monoclinic BaSr3Pt4Te4 (space group C2/m, no. 12), [010] axis strained uniaxially by +1%
functional: r²SCAN
unit-cell edge length a: 19.37 Å
cell parameter along the b axis: 4.668 Å
lattice constant c: 7.953 Å
theoretical density: 8.563 g/cm³
mean nearest-neighbour (NN) spacing: 2.911 Å
shortest Ba–neighbor distance in the first coordination shell: 3.465 Å

orthorhombic SiCoGe (space group Pnma, no. 62), [010] axis strained uniaxially by -1%
functional: N12
cell volume per atom: 13 Å3/atom

Al4RuCo4Ni (space group P4/mmm)
functional: PET-OMat-S (machine-learned potential)
enthalpy of formation: -0.4 eV per atom

ε-tungsten hemicarbide, +1% biaxial strain parallel to (11-20)
functional: r²SCAN
cell volume per atom: 13 Å3/atom

tetragonal TiFeNi2 (space group I4/mmm, no. 139)
functional: GGA-PBEsol
bulk modulus K: 201 GPa

monoclinic Pb4Cd2Te5Se (space group C2/m, no. 12), -2% biaxial strain parallel to (001)
functional: r²SCAN
total energy per atom referenced to zero strain: 5.247 meV atom⁻¹
mean in-plane stress σ∥ (positive = tensile): -1.346 GPa

rhombohedral MgAl2GeO6 (space group R3, no. 146)
functional: r²SCAN
C33: 420.5 GPa
C44: 125.8 GPa
isotropic Poisson ratio (VRH): 0.248
isotropic aggregate VP: 9.491 km s⁻¹
transverse acoustic velocity vT in polycrystalline form: 5.492 km s⁻¹
θD^el: 871.9 K

Li8TiSnO8 (space group Amm2)
functional: DD-RSH-CAM
calculated band gap: 7.2 eV

cubic MoPt3 (space group Pm-3m, no. 221), +1.5% biaxial strain in (001), no Poisson relaxation
functional: r²SCAN
electronic DOS in a window of about ±0.2 eV centered on the Fermi energy: 0.722 states/eV per atom
degree of spin polarisation around EF: 71.09 %
largest on-site spin moment: 1.726 μB
total energy per atom referenced to zero strain: 11.30 meV atom⁻¹
mean in-plane stress σ∥ (positive = tensile): 7.916 GPa

CoNiSi2 (space group P21)
functional: rSCAN
electronic DOS in a window of about ±0.2 eV centered on the Fermi energy: 0.389 states/eV per atom

tetragonal sodium yttrium oxide (NaYO2) (space group I4_1/amd, no. 141)
functional: HSE06+BSE
real part of the complex refractive index at 589 nm with excitonic effects: 2.024

cubic monocalcium silicate perovskite (space group Pm-3m, no. 221), pressurized to 9 GPa
functional: r²SCAN
cell volume per atom: 9 Å3/atom
lab value: CaSiO3 (P-1) at ambient pressure: volume 12.56 Å³/atom (diffraction)